LiNbCl6 (space group R-3), W substituting for Nb, 1 in 4
functional: PBEsol
net spin moment of the cell: 0.998 μB
largest spin moment on one atom: 0.639 μB

monoclinic Ba4LaRu3O12 (space group C2/m, #12), Fe dopant on a Ru site (Fe_Ru) (site 1 of 2), sublattice concentration 1/6
functional: HSE03
net spin moment of the cell: 12 μB
largest spin moment on one atom: 1.766 μB

monoclinic ordered SnGe0.5Si1.5N4 (space group Cc, #9)
functional: r²SCAN+D3(BJ)
calculated band gap: 2.47 eV

rhombohedral KNa2AsI6 (space group R3, #146), Sb dopant on an As site (Sb_As), sublattice concentration 1/4
functional: vdW-DF-C09
calculated widest gap near the Fermi level: 2.403 eV
calculated gap between filled and empty levels: 2.403 eV

tetragonal Hf5MoSi4 (space group P4/m, #83), neutral Mo interstitial (Mo_i), 30-atom cell, μi = μi(pure element)
functional: optB88-vdW
remark: doubtful: it includes the strain energy of another functional's geometry
formation energy: 4.44 eV

cubic MgHfZn2 (space group Fm-3m, #225), Cd dopant on a Mg site (Cd_Mg), sublattice concentration 1/8
functional: r²SCAN+SOC
substitution energy: 0.44 eV

SrGeV2O8 (space group C2/m), (100) surface, 4.2 Å film
functional: HSE06
electron affinity: 5.15 eV

In3Ga3PAs5 (space group Cm), Al substituting for Ga (site 2 of 3), 1 in 9
functional: GW (G₀W₀@r²SCAN)
calculated widest gap near the Fermi level: 0.839 eV
calculated gap between filled and empty levels: 0.839 eV

SrMg2Y (space group P4/mmm), (110) surface, 5.6 Å film
functional: r²SCAN+SOC
work function: 3.19 eV

rhombohedral Be17Zr2 (space group R-3m, #166)
functional: r2SCAN
lattice constant a: 7.512 Å
lattice constant c: 10.97 Å
experimental value: a = 7.548, c = 10.997 Å (Th2Zn17 type)

NaAuTe (space group P63/mmc), Zn substituting for Au, 1 in 8
functional: PBEsol+D3(BJ)
calculated gap between filled and empty levels: 0.000 eV

monoclinic Ni7Cu3 (space group C2/m, #12)
functional: LDA
calculated band gap: 0.00 eV

trigonal Ag4CuIn (space group P3m1, #156)
functional: PBEsol
remark: without LO-TO splitting
highest zone-center phonon: 204 cm⁻¹

PtTeCl2, neutral Te antisite on the Pt site (Te_Pt) in a sheet, simulation box of 32 atoms
functional: PBEsol
electron affinity: 5.25 eV

4Hb-tantalum disulfide, two-dimensional (2D) nanosheet, 3-layer stack
functional: rMS-RPBEl
work function: 4.97 eV
experimental value: TaS2 (P-3m1): work function = 5.2 eV

ZrW2O8 (space group P-3m1)
functional: SevenNet-l3i5+D3(BJ) (machine-learned potential)
lowest optical phonon at the zone centre (negative if imaginary): 24.20 cm⁻¹

cubic TiCu3 (space group Pm-3m, #221)
functional: LDA
calculated band gap: 0.00 eV

triclinic TaWS3Te (space group P1, #1), neutral Te antisite on the Ta site (Te_Ta) (6-fold site), simulation box of 24 atoms
functional: HISS
density of states within about 0.4 eV of the Fermi level: 0.265 states/eV per atom

tetragonal spinel GeCu2O4, Co dopant on a Cu site (Co_Cu), sublattice concentration 1/8
functional: r2SCAN
remark: not the ground state
lattice constant a: 5.605 Å
lattice constant c: 9.426 Å
mean distance from the doped site to its 4 nearest neighbours: 2.005 Å
change in volume per atom: -1.853 %

(11-20)-oriented rhombohedral ordered Cd0.8Zn0.2S0.2Te0.8 surface (space group R3m, #160), 6.6 Å thin film
functional: LDA
electron affinity: 3.91 eV

LiLuC2O6 (space group R-3), Y substituting for Lu, 1 in 4
functional: r2SCAN
lattice constant a: 4.804 Å
lattice constant c: 15.67 Å
mean distance from the doped site to its 6 nearest neighbours: 2.281 Å
change in volume per atom: 0.584 %

hexagonal TiFe6Sn6 (space group P6/mmm, #191)
functional: PBEsol+DMFT
remark: not the ground state
largest lasting moment of a d shell in the paramagnet: 1.642 μB
largest instantaneous moment of a d shell: 2.235 μB

(11-20)-oriented hexagonal ordered HfSb0.25As0.25P0.5 surface (space group P-6m2, #187), 5.6 Å thin film
functional: rev-vdW-DF2
work function: 4.34 eV

triclinic VSb2Se4 (space group P-1, #2), W dopant on a vanadium site (W_V) (site 1 of 2), sublattice concentration 1/4
functional: vdW-DF-C09
remark: doubtful: it includes the strain energy of another functional's geometry
substitution energy: 2.65 eV

(110)-oriented monoclinic Ce2AuP2O surface (space group C2/m, #12), 3.9 Å thin film
functional: optPBE-vdW
work function: 3.38 eV

(110)-oriented orthorhombic Ag2Cu7 surface (space group Immm, #71), 8.4 Å thin film
functional: MACE-MPA-0 (machine-learned potential)
surface energy: 1.03 J/m²

monoclinic La2NiAgZn (space group P2_1/m, #11)
functional: r2SCAN
density of states within about 0.4 eV of the Fermi level: 0.738 states/eV per atom

RbNiBr3 (space group P63/mmc), (10-10) surface, 12.5 Å film
functional: PBEsol
remark: not the ground state
largest spin moment on one atom: 1.370 μB

La4Zn2O (space group I4/mmm), (001) surface, 21.8 Å film
functional: PBEsol
density of states within about 0.2 eV of the Fermi level: 0.832 states/eV per atom

VTlF2 (space group R-3m)
functional: r²SCAN+D3(BJ)-ATM
density of states within about 0.2 eV of the Fermi level: 0.200 states/eV per atom
spin polarisation near the Fermi level: 3.07 %
largest spin moment on one atom: 2.439 μB

(100)-oriented tetragonal Sr2CuFeO3S surface (space group P4/nmm, #129), 9.6 Å thin film
functional: PBEsol
density of states within about 0.2 eV of the Fermi level: 0.281 states/eV per atom
spin polarisation near the Fermi level: -59.86 %
largest spin moment on one atom: 3.488 μB

rhombohedral Sc8C3Se3O (space group R-3m, #166), neutral Sc interstitial (Sc_i), simulation box of 30 atoms
functional: LDA
density of states within about 0.4 eV of the Fermi level: 0.442 states/eV per atom